Volume: theory against experiment

### C6H16O4SSn (P-1)
| source | value | notes |
|---|---|---|
| experiment | 9.75 Å³/atom | 150 K, diffraction |
| r2SCAN+rVV10 | 9.28 Å³/atom | calculated |

### 12H-Na2Ba6Mn2Ru2O17
| source | value | notes |
|---|---|---|
| experiment | 15.00 Å³/atom | diffraction |
| r2SCAN+U | 15.02 Å³/atom | calculated |

### α-Tl2TeO3 (Pban)
| source | value | notes |
|---|---|---|
| experiment | 20.07 Å³/atom | diffraction |
| experiment | 20.17 Å³/atom | 298 K, diffraction |
| r2SCAN+rVV10 | 19.54 Å³/atom | calculated |

### C10H4ClMnO4S (P-1)
| source | value | notes |
|---|---|---|
| experiment | 13.38 Å³/atom | 133 K, diffraction |
| rVV10 | 12.98 Å³/atom | calculated |
| DFT-LDA | 12 Å³/atom | calculated |
| r2SCAN+rVV10 | 12.78 Å³/atom | calculated |

### C4H7N5O (P-1)
| source | value | notes |
|---|---|---|
| experiment | 8.73 Å³/atom | 100 K, diffraction |
| r2SCAN+rVV10 | 8.34 Å³/atom | calculated |

### Ni3Ti-type ZrPd3
| source | value | notes |
|---|---|---|
| experiment | 15.74 Å³/atom | diffraction |
| PBE0 | 15.92 Å³/atom | calculated |
| GGA-PBEsol | 15.64 Å³/atom | calculated |
| DFT-LDA | 15.25 Å³/atom | calculated |
| HSE | 15.91 Å³/atom | calculated |
| GGA-PBE | 16.34 Å³/atom | calculated |

### Li12Al3Si4 (I-43d)
| source | value | notes |
|---|---|---|
| experiment | 15.76 Å³/atom | diffraction |
| r²SCAN | 15.19 Å³/atom | calculated |
| GGA-PBEsol | 14.91 Å³/atom | calculated |

### LiCN (Pnma)
| source | value | notes |
|---|---|---|
| experiment | 17.69 Å³/atom | diffraction |
| GGA-PBE | 18.3 Å³/atom | calculated |
| PET-MAD-S 1.6 (machine-learned potential) | 17.62 Å³/atom | calculated |
| HSE | 17.78 Å³/atom | calculated |
| r²SCAN | 17.48 Å³/atom | calculated |
| PET-OMAD-S (machine-learned potential) | 16.92 Å³/atom | calculated |

### AgVO3·H2O (Pnma)
| source | value | notes |
|---|---|---|
| experiment | 12.87 Å³/atom | diffraction |
| r2SCAN+rVV10 | 11.65 Å³/atom | calculated |

### NiAs-type CoSe (P63/mmc)
| source | value | notes |
|---|---|---|
| experiment | 15.12 Å³/atom | diffraction |
| r2SCAN+rVV10 | 15.42 Å³/atom | calculated |
| r²SCAN | 15.65 Å³/atom | calculated |

### MgIr3Si7 (R-3c)
| source | value | notes |
|---|---|---|
| experiment | 14.82 Å³/atom | 294 K, diffraction |
| r²SCAN | 14.79 Å³/atom | calculated |

### VAu2 (Cmcm)
| source | value | notes |
|---|---|---|
| experiment | 15.93 Å³/atom | diffraction |
| r²SCAN | 16.7 Å³/atom | calculated |
| PBE+D3 | 16 Å³/atom | calculated |
| GGA-PBEsol | 16.02 Å³/atom | calculated |
| DFT-LDA | 15.19 Å³/atom | calculated |
| HSE | 17.03 Å³/atom | calculated |

### Ga-jadeite (NaGaSi2O6)
| source | value | notes |
|---|---|---|
| experiment | 10.44 Å³/atom | 296 K, diffraction |
| experiment | 10.42 Å³/atom | 235 K, diffraction |
| experiment | 10.40 Å³/atom | 145 K, diffraction |
| experiment | 10.41 Å³/atom | 190 K, diffraction |
| GGA-PBE | 10.9 Å³/atom | calculated |
| the RPA on the volume (on PBEsol's orbitals) | 10.53 Å³/atom | calculated |
| r²SCAN | 10.45 Å³/atom | calculated |
| GGA-PBEsol | 10.57 Å³/atom | calculated |
| HSE | 10.53 Å³/atom | calculated |

### Ce6Mg23Ge (Fm-3m)
| source | value | notes |
|---|---|---|
| experiment | 25.92 Å³/atom | 298 K, diffraction |
| r²SCAN | 25.84 Å³/atom | calculated |

### Sm2O2Se (P-3m1)
| source | value | notes |
|---|---|---|
| experiment | 18.36 Å³/atom | diffraction |
| r²SCAN | 18.62 Å³/atom | calculated |
| GGA-PBEsol | 17.86 Å³/atom | calculated |
| SevenNet-l3i5 (machine-learned potential) | 18.9 Å³/atom | calculated |
| HSE | 18.53 Å³/atom | calculated |
| GGA-PBE | 18.89 Å³/atom | calculated |

### Nd2W2O7(TeO3)2 (P-1)
| source | value | notes |
|---|---|---|
| experiment | 13.75 Å³/atom | 293 K, diffraction |
| r²SCAN | 13.97 Å³/atom | calculated |